{"formula": "ruthenium tetroxide (RuO4)", "sg": "C2/c, #15", "case": "at p = 8 GPa", "xc": "PET-OMat-S+D3(BJ) (machine-learned potential)", "volume [Å³/atom]": 12.2}
{"formula": "zinc-blende AlAs", "sg": "F-43m", "xc": "PET-OMAD-S (machine-learned potential)", "volume [Å³/atom]": 22.9, "observed": "volume = 22.67 Å³/atom (diffraction)"}
{"formula": "zirconium pentatelluride (ZrTe5)", "sg": "Cmcm, #63", "xc": "PBE+D3(BJ)", "unit-cell parameter a [Å]": 3.970, "unit-cell parameter b [Å]": 14.32, "c lattice constant [Å]": 13.60, "ρ_calc [g/cm^3]": 6.265, "average nearest-neighbour interatomic distance [Å]": 2.893, "observed": "a = 3.98, b = 14.5, c = 13.72 Å (orthorhombic Cmcm, earlier experimental structure determination, on the paper's own axes), density = 6.079 g/cm³ (298 K, pycnometry)"}
{"formula": "ordered K0.5Na1.5Ga3", "sg": "I4mm, #107", "case": "under biaxial strain of -1.5% in the (001) plane", "xc": "DFT-PBEsol", "remark": "doubtful: the k-mesh, or the interpolation on it, may be too coarse", "mean density of states in a window of roughly ±0.2 eV centred on EF [states/eV per atom]": 0.067}
{"formula": "ordered W0.25Mo0.75N", "sg": "C2/m, #12", "xc": "DFT (r2SCAN)", "shortest Mo–neighbor distance in the first coordination shell [Å]": 2.149, "maximum distance from Mo to its first-shell neighbors [Å]": 2.224}
{"formula": "HfPtS2Se2", "sg": "P2/m, #10", "case": "applied [001]–[010] shear of +2.25%", "xc": "MACE-MPA-0+D3(BJ) (machine-learned potential)", "E(ε) − E(0) [meV atom⁻¹]": 0.829, "τ [GPa]": 0.546}
{"formula": "barium calcium lead oxide BaCaPb2O6", "sg": "P4/mmm, #123", "case": "lattice fixed to that of BaCaSn2O6", "xc": "DFT (r2SCAN)", "calculated smallest valence-to-conduction band gap at the same k-point [eV]": 1.851}
{"formula": "ordered WSe1.5Te0.5", "sg": "P3m1, #156", "case": "[1-100] axis strained uniaxially by +2.4%", "xc": "DFT (LDA)", "calculated smallest valence-to-conduction band gap at the same k-point [eV]": 0.998}
{"formula": "PdTe2", "case": "sheet, +2% biaxial strain in its plane", "xc": "DFT-PBEsol", "softest optical mode frequency at q = 0 (negative if unstable) [cm⁻¹]": 64.71}
{"formula": "D022 TaPd3", "sg": "I4/mmm, #139", "xc": "DFT-PBE", "ρ_calc [g/cm^3]": 13.37, "average nearest-neighbour interatomic distance [Å]": 2.777, "unit-cell parameter a [Å]": 3.927, "c lattice constant [Å]": 8.060, "⟨dNN⟩ (Ta site, 12-fold coordination) [Å]": 2.801, "observed": "a = 3.89 Å (TiAl3 type (DO22))"}
{"formula": "SnPtS2Se2", "sg": "P3m1, #156", "xc": "PBE+D3(BJ)", "remark": "doubtful: the gap is so narrow that the bands may be crossed or inverted", "calculated band gap [eV]": 0.14}
{"formula": "Heusler FeCo2In", "sg": "Fm-3m, #225", "case": "under biaxial strain of -1.5% in the (001) plane", "xc": "DFT-PBEsol", "remark": "doubtful", "mean density of states in a window of roughly ±0.2 eV centred on EF [states/eV per atom]": 0.339, "spin polarization near the Fermi level [%]": 23.67}
{"formula": "TiSi3O8", "sg": "C2, #5", "xc": "DFT-PBE", "calculated smallest valence-to-conduction band gap at the same k-point [eV]": 4.443}
{"formula": "lanthanum palladium copper antimonide La2PdCuSb4", "sg": "P-4m2, #115", "xc": "DFT-PBEsol", "calculated band gap [eV]": 0.00}
{"formula": "Li-Rh-Al compound Li2RhAl", "sg": "F-43m, #216", "xc": "rev-vdW-DF2", "enthalpy of formation [eV per atom]": -0.40}
{"formula": "4H-SiC", "sg": "P63mc", "case": "+1.5% biaxial strain in the (0001) plane", "xc": "DFT (LDA)", "electron band mass [m_0]": 0.35, "observed": "unstrained SiC (4H, P63mc): electron mass = 0.36 m_e (300 K)"}
{"formula": "Y2O3", "sg": "C2/m", "case": "on the lattice of La2O3", "xc": "DFT-PBEsol", "softest optical mode frequency at q = 0 (negative if unstable) [cm⁻¹]": -71.93, "one-third of the trace of the high-frequency dielectric tensor": 4.498, "directionally averaged long-wavelength refractive index": 2.121, "observed": "unstrained Y2O3 (Ia-3): electronic permittivity = 3.7 (from n squared), refractive index = 1.9 (infrared material)"}
{"formula": "Ag3Cu3In2", "sg": "Pm", "xc": "DFT-PBE", "mean density of states in a window of roughly ±0.2 eV centred on EF [states/eV per atom]": 0.301}
{"formula": "ordered Sn0.5Si0.5O2", "sg": "R-3m, #166", "xc": "HSE06@PBE", "calculated band gap [eV]": 4.73}
{"formula": "indium aluminum gallium selenide In3Al2GaSe6", "case": "nanosheet", "xc": "GLLB-SC", "calculated smallest valence-to-conduction band gap at the same k-point [eV]": 3.123}
{"formula": "Ag-Cu-In compound Ag4Cu3In3", "sg": "Amm2, #38", "case": "at p = 10 GPa", "xc": "rev-vdW-DF2", "mean density of states in a window of roughly ±0.2 eV centred on EF [states/eV per atom]": 0.272}
{"formula": "Al2B3P5", "sg": "R3m", "xc": "DFT (LDA)", "calculated smallest valence-to-conduction band gap at the same k-point [eV]": 1.253}
{"formula": "ScInS3", "case": "sheet, on the lattice of ScInSe3", "xc": "hybrid DFT (HSE06)", "remark": "doubtful", "ionization energy [eV]": 6.14}
{"formula": "rock-salt TiN", "sg": "Fm-3m", "xc": "vdW-DF-cx", "mean density of states in a window of roughly ±0.2 eV centred on EF [states/eV per atom]": 0.407, "average Fermi velocity [10⁵ m/s]": 7.285, "Hill-averaged shear modulus GH [GPa]": 198.1, "E_Hill [GPa]": 484.2, "C11 [GPa]": 629.1, "C12 [GPa]": 120.7, "observed": "shear modulus = 173 GPa (Brillouin scattering), Young's modulus = 350 GPa, C11 = 625 GPa (cubic), C12 = 165 GPa (cubic)"}
{"formula": "In2AlAs2Sb", "sg": "Imm2, #44", "xc": "PET-OMat-S (machine-learned potential)", "bulk modulus B [GPa]": 49}
{"formula": "tetragonal zinc fluoride", "case": "at p = 2.5 GPa", "xc": "DFT-PBEsol", "volume [Å³/atom]": 11.4, "observed": "ZnF2 (P42/mnm) at ambient pressure: volume = 11.56 Å³/atom (diffraction)"}
{"formula": "Sn4Ge3Si5", "sg": "Cm, #8", "xc": "DFT (r2SCAN)", "mean density of states in a window of roughly ±0.4 eV centred on EF [states/eV per atom]": 0.039}
{"formula": "NbWSSe3", "sg": "P3m1, #156", "xc": "PBE+D3(BJ)", "mean density of states in a window of roughly ±0.2 eV centred on EF [states/eV per atom]": 0.490}
{"formula": "Co-Ag compound CoAg", "sg": "R-3m, #166", "xc": "DFT-PBEsol", "unit-cell parameter a [Å]": 2.670, "c lattice constant [Å]": 13.32, "ρ_calc [g/cm^3]": 10.10, "average nearest-neighbour interatomic distance [Å]": 2.670, "shortest Ag–neighbor distance in the first coordination shell [Å]": 2.670, "maximum distance from Ag to its first-shell neighbors [Å]": 2.703}
{"formula": "AlB3N2P2", "sg": "Pmm2, #25", "xc": "PBEsol+D3(BJ)", "calculated band gap [eV]": 0.57}
{"formula": "tetragonal lead titanate", "sg": "P4mm, #99", "xc": "MS2", "calculated smallest valence-to-conduction band gap at the same k-point [eV]": 2.520}
{"formula": "Cu2AuAg", "sg": "Pmm2", "case": "-1% biaxial strain in the (001) plane", "xc": "DFT-PBEsol", "volume [Å³/atom]": 14.2}